Calculated properties

Ga3Al2BP6 [P3m1] by PET-OMat-S (machine-learned potential) → average volume per atom 19.3 A^3/atom
monoclinic NiTiSi4 [No. 12] by DFT (LDA) → average volume per atom 14.2 A^3/atom
hexagonal AlPdY [No. 189] by DFT (r2SCAN) → average volume per atom 19.8 A^3/atom
Ti3S4Se2 [P3m1] by rVV10 → average volume per atom 20.6 A^3/atom
scheelite-type CaMoO4 [I41/a], +1% biaxial strain in the (001) plane by DFT (r2SCAN) → average volume per atom 13.1 A^3/atom; vs experiment: unstrained CaMoO4 (I41/a): volume = 12.99 Å³/atom (298 K, diffraction)
trigonal VTi3C2P2 [No. 156] by DFT (r2SCAN) → average volume per atom 12.2 A^3/atom
cubic SnLi3 [No. 225], 3 GPa by DFT (LDA) → average volume per atom 15.1 A^3/atom
rock-salt ZnO [No. 225] by DFT (LDA) → average volume per atom 9.3 A^3/atom; vs experiment: ZnO (P63mc): volume = 11.90 Å³/atom (293 K, diffraction)